DFT results

Compound; Symmetry; Case; Functional; Remark; Ionization potential (IP) [eV]; experimental value
K2Ti2O5(010); C2/m; d_slab = 3.8 Å; GGA-PBEsol; -; 4.69; -
perovskite SrHfS3(100); -; d_slab = 14.1 Å; r²SCAN; -; 6.31; -
CdGa4Sb4S(11-20); R3m; d_slab = 8.6 Å; MS0; -; 4.88; -
BaBePH; P3m1; (11-20) surface, 17.9 Å film; GGA-PBEsol; -; 3.81; -
ordered MgBr0.5I1.5; Pm; nanosheet, N = 3 layers; HSEsol; -; 7.01; -
MgSb2F8; C2/m; nanosheet, N = 2 layers; SCAN+rVV10; -; 7.07; -
InSbSe; Cm; nanosheet, N = 2 layers; HSE06+D3; doubtful; 5.13; -
BaH4O2Br2; C2/c; (001) surface, 7.6 Å film; HSE; -; 7.23; -
HfSn2S3Se3; R3; nanosheet, N = 2 layers; optPBE-vdW; doubtful; 6.09; -
Hf3S4Se2; P31m; nanosheet, N = 3 layers; vdW-DF3-opt2; doubtful; 6.07; -
AgInZrTe3(010); P2_1/m; d_slab = 4.1 Å; r²SCAN; -; 5.59; -
BPSe4(100); I-4; d_slab = 5.6 Å; optB86b-vdW; -; 5.77; -
SnSe2; R-3m; sheet, 5 layers; r2SCAN+D3(BJ); -; 6.29; -
ordered Hg0.5Mg0.5Te(11-20); R3m; d_slab = 9.2 Å; WC; -; 5.43; -
CdZn4Se4Te(100); I-4m2; d_slab = 8.2 Å; HSE; -; 5.98; -
CdTiTeO6(11-20); P312; d_slab = 10.3 Å; HSE; -; 8.55; -
SrTeO4; -; thin film exposing the (100) face, ca. 8 Å thick, outermost oxygen exchanged for sulfur; HISS; -; 6.11; -
AgMnSe2; R3m; (11-20) surface, 3.7 Å film; HSE; not the ground state; 5.44; -
Ag2TlAsS4; I222; (010) surface, 6.8 Å film; HISS; -; 6.31; -
SrAgTaS4(001); P2_1/m; d_slab = 7.7 Å; HISS+SOC; -; 6.58; -
Pt3Se4Te2; Cm; sheet, 1 layer; HISS+SOC; doubtful: this k-mesh is coarse for a metal; 5.26; -
KSnFBr2; P2_1/m; nanosheet, N = 2 layers; rVV10; -; 6.02; -
ordered SnS1.5Se0.5; Cm; nanosheet, number of layers: 1; rev-vdW-DF2; doubtful; 6.59; -
AgIBr2(100); C2/m; d_slab = 7.4 Å; sX-LDA; -; 6.56; -
LiSb3O4Cl2(110); Amm2; d_slab = 5.6 Å; r²SCAN; doubtful: the cell's symmetry or starting geometry may have kept it from a lower structure; 5.43; -
Cu2SnS3(110); Cmc2_1; d_slab = 11.4 Å; DFT-LDA; -; 5.31; Cu2SnS3 (Cc): ionisation energy = 5.18 eV (powder, photoemission yield spectroscopy)
Cs2RuO2Cl4(100); I4/mmm; d_slab = 3.6 Å; HISS+SOC; -; 8.23; -
CaAlSiN3(100); P2_1; d_slab = 9.8 Å; N12-SX; -; 4.21; -
BeZn3SeTe3; Cm; (010) surface, 6.2 Å film; HISS; -; 6.26; -
Ac2S2Te; P-3m1; (10-11) surface, 11.1 Å film; HSE; -; 3.17; -
InB2P2As; P3m1; (11-20) surface, 5.2 Å film; r2SCAN+SOC; -; 4.58; -
Ag2HgGeSe4; I-42m; (100) surface, 5.9 Å film; vdW-DF-C09; -; 5.45; -